DFT results

Compound  Symmetry  Theory  Volume [Å³/atom]  experimental value
MgAg4In  C2/m, monoclinic  r2SCAN  18  -
CdInAsS  R3m  r²SCANh  27  -
Fe8O9  P-1, triclinic  r²SCAN+U  11  -
InAsTe3  P2_1/m, monoclinic  r²SCANh  31  -
ScGeTe3  P2_1/m, monoclinic  r²SCAN+rVV10  30  -
ZrIr3Si2  C2/m, monoclinic  r²SCAN+rVV10  15  -
HfAg3  P4/nmm, tetragonal  r²SCAN+D4  18  -
LiMg2InTe4  I-42m  HSE06+D3  32  -
TlSe-type In0.5Ga0.5Te  -  optB86b-vdW  30  -
stannite Ag2ZnSnS4  -  r²SCAN+rVV10  23  -
Hg5Ga2Te8  I-4m2, tetragonal  r²SCAN+rVV10  33  -
LaAgO2  R-3m, rhombohedral  r²SCANh  19  -
Y2PdGe  Amm2  r2SCAN  23  -
Cu2NiO2  C2/c, monoclinic  r2SCAN  12  -
RbAgHfSe3  Cmcm  r2SCAN  27  -
Ho4Ir7Ge6  Im-3m, cubic  r2SCAN  17  -
RbNbS3  Cmc21  r2SCAN  29  -
Fe2P3O10  P2_1/m, monoclinic  r²SCAN+U  12  -
Hf5O2N5  C2/m, monoclinic  r2SCAN  12  -
Ba2PtZn  R3m, rhombohedral  optB86b-vdW  36  -
Bi2CdO2Se2  P42/nmc  r²SCAN+rVV10  21  -
Sc2SnTe4  C2/m  r2SCAN  32  -
Sr2Ge3O8  P2_1/c, monoclinic  r²SCAN0  15  -
AgNb3O8  Ibam  r2SCAN  11  volume 11.16 Å³/atom (diffraction)